PBEsol run on rhombohedral B2 Ga2 P3 Sb1 (space group R3m, no. 160), +3% biaxial strain in the (0001) plane finished: mean atomic volume = 18.2 A^3/atom
SevenNet-0 (machine-learned potential) run on monoclinic In2 Mg1 Se2 Te2 (space group C2, no. 5), -2.4% biaxial strain in the (001) plane finished: mean atomic volume = 32.2 A^3/atom
PBEsol run on orthorhombic Au2 Ga1 Sn2 (space group Cmc2_1, no. 36), -1.2% uniaxial strain along [010] finished: mean atomic volume = 23.6 A^3/atom
PBE+U run on V3InGa2O9 (space group P21) finished: mean atomic volume = 11.7 A^3/atom
SevenNet-0 (machine-learned potential) run on K2AlF6 (space group P-3m1), at 20 GPa finished: mean atomic volume = 11.0 A^3/atom
PBEsol run on rhombohedral B13 P2 (space group R-3m, no. 166) finished: mean atomic volume = 8.9 A^3/atom
PBEsol run on Co2GaGe (space group Fm-3m) finished: mean atomic volume = 11.7 A^3/atom
r²SCAN run on tetragonal Nb4 W5 (space group I4/mmm, no. 139), +3.6% uniaxial strain along [110] finished: mean atomic volume = 16.9 A^3/atom
HSE06 run on Ag4InGa (space group Cmcm), -0.5% biaxial strain in the (100) plane finished: mean atomic volume = 18.3 A^3/atom
r²SCAN run on Ta8Ru3Zn (space group P4/mmm), at 12 GPa finished: mean atomic volume = 15.7 A^3/atom
rev-vdW-DF2 run on cubic Ge1 Mn3 (space group Pm-3n, no. 223) finished: mean atomic volume = 11.4 A^3/atom
r2SCAN+D3(BJ) run on tetragonal Cu2 O5 Ru1 (space group I4mm, no. 107), -2.4% biaxial strain in the (001) plane finished: mean atomic volume = 15.7 A^3/atom
SevenNet-0 (machine-learned potential) run on orthorhombic Ba4 Ge4 Mg1 Zn3 (space group Imm2, no. 44) finished: mean atomic volume = 29.2 A^3/atom
r2SCAN+rVV10 run on orthorhombic Ge3 S1 Se2 (space group Amm2, no. 38), -1.6% biaxial strain in the (001) plane finished: mean atomic volume = 22.5 A^3/atom
MACE-MPA-0 (machine-learned potential) run on orthorhombic Co1 Ir1 Ta1 (space group Cmmm, no. 65) finished: mean atomic volume = 14.1 A^3/atom
r²SCAN run on PbSnO3 (space group P4/mbm) finished: mean atomic volume = 13.5 A^3/atom; vs measured: PbSnO3 (Fd-3m): volume = 15.39 Å³/atom (diffraction)
r²SCAN run on orthorhombic Hg1 Mg1 Pb2 Te4 (space group Cmmm, no. 65) finished: mean atomic volume = 32.1 A^3/atom
SevenNet-l3i5 (machine-learned potential) run on tetragonal Al4 Co1 Fe1 Ir4 Ni2 Zr4 (space group I-42m, no. 121) finished: mean atomic volume = 15.3 A^3/atom
PET-OMat-S (machine-learned potential) run on orthorhombic As1 Bi1 Ga1 La1 (space group C222_1, no. 20), at 2 GPa finished: mean atomic volume = 26.2 A^3/atom
vdW-DF3-opt1 run on TaNiGa (space group Cmcm) finished: mean atomic volume = 14.0 A^3/atom
r2SCAN+rVV10 run on C10H3Br2Cl2IN2 (space group P1), at 2 GPa finished: mean atomic volume = 14.4 A^3/atom; vs measured: C10H3Br2Cl2IN2 (P1) at ambient pressure: volume = 16.71 Å³/atom (110 K, diffraction)
HSE06 run on cubic magnesium orthogermanate (Mg2GeO4) (space group Fd-3m, no. 227) finished: mean atomic volume = 10.0 A^3/atom; vs measured: volume = 10.01 Å³/atom (diffraction)
GFN1-xTB (tight binding) run on Pb6SSe4Te (space group P3m1), -1.2% biaxial strain in the (0001) plane finished: mean atomic volume = 26.2 A^3/atom
r²SCAN run on rhombohedral As3 B7 N1 P3 (space group R3m, no. 160) finished: mean atomic volume = 11.7 A^3/atom
rSCAN run on scheelite-type KTcO4 (space group I41/a) finished: mean atomic volume = 16.6 A^3/atom; vs measured: volume = 16.99 Å³/atom (diffraction)
PET-MAD-S 1.6 (machine-learned potential) run on hexagonal Mg3 Si2 Y3 Zn1 (space group P-62m, no. 189) finished: mean atomic volume = 21.6 A^3/atom
r2SCAN+D3(BJ) run on monoclinic Hf1 S4 V1 (space group C2/m, no. 12) finished: mean atomic volume = 19.9 A^3/atom
MACE-MPA-0 (machine-learned potential) run on cubic Ca1 Cl6 K2 Pb1 (space group Fm-3m, no. 225) finished: mean atomic volume = 34.3 A^3/atom
r²SCAN run on wolframite-type FeVO4 (space group P2/c) finished: mean atomic volume = 9.9 A^3/atom; vs measured: FeVO4 (Cmcm): volume = 11.86 Å³/atom (diffraction)
MACE-MPA-0 (machine-learned potential) run on SmScP2 (space group R-3m) finished: mean atomic volume = 21.5 A^3/atom
AM05 run on V7Mo (space group P4/mmm) finished: mean atomic volume = 13.3 A^3/atom
r2SCAN+D3(BJ) run on triclinic C10H8Cl2AgI2N2 (space group P-1, no. 2), -3.6% biaxial strain in the (001) plane finished: mean atomic volume = 13.0 A^3/atom